EuPd2Sb2 (P4/nmm): theory against experiment

Band gap. In the lab it is 0 eV (metallic, no gap). Calculations give 0.00 eV with HSE06 and 0.00 eV with r²SCAN.

Lattice constant a. Experiment gives 4.653 Å (single crystal, 173 K, single-crystal X-ray diffraction) and 4.624 Å. Calculations give 4.702 Å with PBE+U.

Lattice constant c. Measurements give 10.568 Å (295 K, X-ray diffraction), 10.627 Å (single crystal, 173 K, single-crystal X-ray diffraction) and 10.561 Å. Calculations give 10.71 Å with PBE+U.